First-principles data

compound & space group & system & observed & theory & result \\
\hline
cesium potassium indium fluoride CsKIn₂F₆ & R3 & - & - & r²SCAN & a 6.623 angstrom; c-axis lattice parameter 15.54 angstrom; ρ 4.352 g/cm³; average nearest-neighbor distance 2.292 angstrom; minimum distance from F to its nearest neighbors 2.089 angstrom; d_max from F to its first coordination shell 2.104 angstrom \\
Mg₃Lu₄Al intermetallic & P4/mmm & under biaxial strain of +2.4% in the (001) plane & - & r²SCAN & a 3.734 angstrom; c-axis lattice parameter 14.35 angstrom; ρ 6.635 g/cm³; average nearest-neighbor distance 3.180 angstrom; minimum distance from Mg to its nearest neighbors 3.214 angstrom; d_max from Mg to its first coordination shell 3.734 angstrom \\
Sc2In3AlN6 & P3m1 & - & - & HSE & a 3.186 angstrom; c-axis lattice parameter 15.59 angstrom; ρ 6.609 g/cm³; average nearest-neighbor distance 2.229 angstrom; minimum distance from Al to its nearest neighbors 2.142 angstrom; d_max from Al to its first coordination shell 2.143 angstrom \\
calcium bismuth oxide Ca₅Bi₂O₂ & P4/mmm & under biaxial strain of +1.2% in the (001) plane & - & HSE & a 4.847 angstrom; c-axis lattice parameter 9.468 angstrom; ρ 4.855 g/cm³; average nearest-neighbor distance 2.579 angstrom; minimum distance from Ca to its nearest neighbors 2.255 angstrom; d_max from Ca to its first coordination shell 2.451 angstrom \\
Ag₂KPO₄ & I4̄2m & - & - & r²SCAN & a 5.798 angstrom; c-axis lattice parameter 6.827 angstrom; ρ 5.062 g/cm³; average nearest-neighbor distance 1.909 angstrom \\
cesium lithium indium chloride Cs₂LiInCl₆ & Fm3̄m & - & - & GGA-PBEsol & a 10.21 angstrom; ρ 3.741 g/cm³; average nearest-neighbor distance 2.746 angstrom \\
sodium lithium actinium phosphide NaLi₂AcP₂ & P3̄m1 & uniaxial [0001] strain of +1.6% & - & HSE & a 4.378 angstrom; c-axis lattice parameter 7.340 angstrom; ρ 4.441 g/cm³; average nearest-neighbor distance 2.732 angstrom; minimum distance from P to its nearest neighbors 2.620 angstrom; d_max from P to its first coordination shell 3.161 angstrom \\
molybdenum tantalum niobium arsenide Mo₂TaNbAs₆ & Cm & under 6 GPa & - & r²SCAN & a 13.49 angstrom; lattice constant b 3.256 angstrom; c-axis lattice parameter 9.792 angstrom; ρ 8.691 g/cm³; average nearest-neighbor distance 2.504 angstrom; minimum distance from Nb to its nearest neighbors 2.550 angstrom \\
W2Mo4AlGa & P-1 & Pmmm order & - & r²SCAN & a 4.930 angstrom; lattice constant b 4.934 angstrom; c-axis lattice parameter 4.992 angstrom; ρ 11.60 g/cm³; average nearest-neighbor distance 2.544 angstrom \\
α-magnesium pyrovanadate & P2₁/c & uniaxial [010] strain of -3% & Mg2V2O7 (alpha, monoclinic, P21/c): a = 6.605, b = 8.414, c = 9.483 Å (powder XRD, on the paper's own axes); unstrained Mg2V2O7 (triclinic, P-1): density = 3.26 g/cm³ (from X-ray cell) & HSE & a 6.662 angstrom; lattice constant b 8.139 angstrom; c-axis lattice parameter 9.575 angstrom; ρ 3.420 g/cm³; average nearest-neighbor distance 1.740 angstrom; minimum distance from Mg to its nearest neighbors 1.987 angstrom \\
scandium iridium tin germanide Sc₂Ir₄SnGe & P4/nmm & - & - & r²SCAN & a 4.218 angstrom; c-axis lattice parameter 14.23 angstrom; ρ 13.77 g/cm³; average nearest-neighbor distance 2.737 angstrom \\
RbCuC2 & P4/mmm & - & a = 4.465 Å (X-ray powder diffraction) & HSE & a 4.568 angstrom; c-axis lattice parameter 4.957 angstrom; ρ 2.777 g/cm³; average nearest-neighbor distance 1.908 angstrom \\
PtSeO₄ & Cmcm & under 2.5 GPa & - & HSE & a 6.461 angstrom; lattice constant b 6.773 angstrom; c-axis lattice parameter 6.365 angstrom; ρ 8.061 g/cm³; average nearest-neighbor distance 1.843 angstrom; minimum distance from O to its nearest neighbors 1.685 angstrom \\
Sn₂Pb₄S₃Te₃ & P3m1 & - & - & r²SCAN & a 4.386 angstrom; c-axis lattice parameter 21.47 angstrom; ρ 7.174 g/cm³; average nearest-neighbor distance 3.038 angstrom \\
K3TaSeTe3 & R3m & +0.5% uniaxial strain along [0001] & - & HSE & a 12.28 angstrom; c-axis lattice parameter 7.130 angstrom; ρ 4.064 g/cm³; average nearest-neighbor distance 2.805 angstrom; minimum distance from Se to its nearest neighbors 2.359 angstrom; d_max from Se to its first coordination shell 2.359 angstrom \\
La₄As₂SSe₂ & C2/m & uniaxial [010] strain of +1% & - & r²SCAN & a 16.29 angstrom; lattice constant b 4.442 angstrom; c-axis lattice parameter 7.454 angstrom; ρ 5.660 g/cm³; average nearest-neighbor distance 2.961 angstrom; minimum distance from S to its nearest neighbors 2.852 angstrom \\
Ti₂PbGeO₆ & Fm3̄m & under 8 GPa & - & r²SCAN & a 7.703 angstrom; ρ 6.852 g/cm³; average nearest-neighbor distance 2.085 angstrom; average nearest-neighbor distance at the 12-coordinate Ge site 2.724 angstrom \\
Fe₅Ir intermetallic & Cmmm & under 2.5 GPa & - & GGA-PBEsol & a 4.025 angstrom; lattice constant b 8.611 angstrom; c-axis lattice parameter 4.024 angstrom; ρ 11.23 g/cm³; average nearest-neighbor distance 2.451 angstrom; minimum distance from Ir to its nearest neighbors 2.492 angstrom \\
lead selenide Pb₂Se₃ & R3̄c & under biaxial strain of -1% in the (0001) plane & - & r2SCAN+rVV10 & a 7.236 angstrom; c-axis lattice parameter 20.00 angstrom; ρ 7.156 g/cm³; average nearest-neighbor distance 2.860 angstrom; minimum distance from Se to its nearest neighbors 2.860 angstrom; d_max from Se to its first coordination shell 2.969 angstrom \\
hexagonal zirconium monoxide & - & under biaxial strain of +1% in the (0001) plane & - & r²SCAN & a 5.339 angstrom; c-axis lattice parameter 3.172 angstrom; ρ 6.822 g/cm³; average nearest-neighbor distance 2.195 angstrom; minimum distance from O to its nearest neighbors 2.158 angstrom; d_max from O to its first coordination shell 2.270 angstrom \\
potassium lanthanum tin oxide KLaSn₂O₆ & I4̄2m & under biaxial strain of +1% in the (001) plane & - & r²SCAN & a 5.728 angstrom; c-axis lattice parameter 8.203 angstrom; ρ 6.310 g/cm³; average nearest-neighbor distance 2.171 angstrom; minimum distance from O to its nearest neighbors 2.051 angstrom; d_max from O to its first coordination shell 2.077 angstrom \\
Sb2Te3 & P-3m1 & +3% uniaxial strain along [1-100] & unstrained Sb2Te3 (R-3m): density = 6.57 g/cm³ & HSE06+D3 & a 4.331 angstrom; c-axis lattice parameter 10.48 angstrom; ρ 6.221 g/cm³; average nearest-neighbor distance 3.013 angstrom; minimum distance from Te to its nearest neighbors 2.978 angstrom; d_max from Te to its first coordination shell 3.156 angstrom \\
GeHfO₃ & Pm3̄m & under 3 GPa & - & HSE & a 4.054 angstrom; ρ 7.456 g/cm³; average nearest-neighbor distance 2.195 angstrom; minimum distance from Ge to its nearest neighbors 2.867 angstrom; d_max from Ge to its first coordination shell 2.867 angstrom; volume strain ε_V -1.588 % \\
lanthanum lithium cadmium arsenide LaLiCdAs₂ & P3m1 & - & - & HSE & a 4.405 angstrom; c-axis lattice parameter 7.133 angstrom; ρ 5.655 g/cm³; average nearest-neighbor distance 2.760 angstrom; minimum distance from Li to its nearest neighbors 2.692 angstrom; d_max from Li to its first coordination shell 3.106 angstrom \\